DFT results

Pb3Sn3S2Se4 [C2, No. 5] (+1% biaxial strain parallel to (010)) was studied in r2SCAN, where its calculated lowest direct band-gap energy E_dir equals 0.160 eV.

Within GW (G0W0 from r²SCAN), GaIn3P3As [Cm, No. 8] (-2.4% biaxial strain parallel to (001)) is found to have a calculated lowest direct band-gap energy E_dir of 1.157 eV.

Within r2SCAN, FrAgHgS2 [I-4m2] is found to have a calculated lowest direct band-gap energy E_dir of 0.608 eV.

AlPdZrLi [F-43m, No. 216] was studied in sX-LDA, where its calculated lowest direct band-gap energy E_dir equals 0.721 eV.

MgAl2O4 [Imma] was studied in MN12-SX, where its calculated lowest direct band-gap energy E_dir equals 7.012 eV.

Ag2K2SeTe [P-6m2, No. 187] was studied in r2SCAN, where its calculated lowest direct band-gap energy E_dir equals 0.285 eV.

Within HSE06@PBE, BeLiAs [P4/nmm, No. 129] (-1.5% biaxial strain parallel to (100)) is found to have a calculated lowest direct band-gap energy E_dir of 1.831 eV.

PtHfSSe3 [P3m1, No. 156] (under 3 GPa) was studied in HSE06+D3(BJ), where its calculated lowest direct band-gap energy E_dir equals 1.356 eV.

InGaSSe [R3m] was studied in vdW-DF-cx, where its calculated lowest direct band-gap energy E_dir equals 0.536 eV.

Within MN12-SX, B2PAs [Pmc21] (+2.4% biaxial strain in the (001) plane) is found to have a calculated lowest direct band-gap energy E_dir of 1.580 eV.

Within B3LYP, ZrP2O6F2 [P-3m1] is found to have a calculated lowest direct band-gap energy E_dir of 6.319 eV.

Within r2SCAN, BaSrB2Se5 [P1] is found to have a calculated lowest direct band-gap energy E_dir of 2.414 eV.

In the lab, GaTe (P63/mmc) shows a smallest direct gap of 1.45 eV (film, optical transmission). Within HSE06+D3, h-GaTe (ε_[1-100] = -1.2%, uniaxial) is found to have a calculated lowest direct band-gap energy E_dir of 1.611 eV, an elastic strain energy of 1.044 meV atom⁻¹ and a uniaxial stress (+ tensile, − compressive) of -0.887 GPa.

Within HSE06, Bi2Pb3Se6 [R-3m, No. 166] is found to have a calculated lowest direct band-gap energy E_dir of 0.878 eV.

Within HSE06, BaCu2O2 [I41/amd] (at 3 GPa) is found to have a calculated lowest direct band-gap energy E_dir of 2.720 eV.

Cd2C3 [C2/m, No. 12] (with the lattice vectors of Mg2C3) was studied in HSE06, where its calculated lowest direct band-gap energy E_dir equals 2.077 eV.

BaCa2F6 [Immm] (on the lattice of BaPb2F6) was studied in DD-r²SCANH, where its calculated lowest direct band-gap energy E_dir equals 11.56 eV.

AlSc2N3 [C2/m, No. 12] (sheared by +2.25% between the [010] and [100] axes) was studied in PBEsol, where its calculated lowest direct band-gap energy E_dir equals 1.239 eV.

AuAgCl6 [P312] (+2.25% shear strain between [0001] and [1-100]) was studied in PBE0, where its calculated lowest direct band-gap energy E_dir equals 1.579 eV.

Within r2SCAN, InSrNaF6 [P312, No. 149] (with the lattice vectors of NaSrGaF6) (remark: doubtful: two programs disagree under PBEsol) is found to have a calculated lowest direct band-gap energy E_dir of 6.756 eV.

β-oxalic acid (C2H2O4) was studied in QSGW, where its calculated lowest direct band-gap energy E_dir equals 8.378 eV.

Within PBEsol, Au3Li3H4F2 [Cm, No. 8] is found to have a calculated lowest direct band-gap energy E_dir of 0.997 eV.

InTlTe2 [I-4m2, No. 119] (with the lattice vectors of CsInTe2) was studied in HSE06, where its calculated lowest direct band-gap energy E_dir equals 1.120 eV.

Measurements on unstrained Ta2O5 (Amm2) find a band gap of 4.0 eV (powder, diffuse reflectance). Ta2O5 [Cmmm, No. 65] (+3.6% equibiaxial strain in (100), other strain components zero) was studied in PBEsol, where its calculated lowest direct band-gap energy E_dir equals 2.550 eV.

Within r2SCAN, KRb3I4 [Cmmm, No. 65] (-2% biaxial strain parallel to (001)) is found to have a calculated lowest direct band-gap energy E_dir of 4.481 eV.

Within HSE06, GaInPSb [Pmm2, No. 25] is found to have a calculated lowest direct band-gap energy E_dir of 0.561 eV.

Within TASK, Ba2Mg2SeS3 [Pmm2] is found to have a calculated lowest direct band-gap energy E_dir of 3.660 eV.

Within LDA, GaBP2 [P3m1, No. 156] (+1.5% biaxial strain parallel to (0001)) is found to have a calculated lowest direct band-gap energy E_dir of 0.335 eV.

Within HISS, Pb5SnS5Te [P3m1] (remark: doubtful) is found to have a calculated lowest direct band-gap energy E_dir of 1.254 eV.

Within HSE06, Hf2N2Se [P-3m1] is found to have a calculated lowest direct band-gap energy E_dir of 2.829 eV.

Sr3BaO4 [Pm-3m, No. 221] (under 2 GPa) was studied in HSE06, where its calculated lowest direct band-gap energy E_dir equals 3.822 eV.

Within vdW-DF-C09, GeSi4C5 [Imm2, No. 44] is found to have a calculated lowest direct band-gap energy E_dir of 1.322 eV.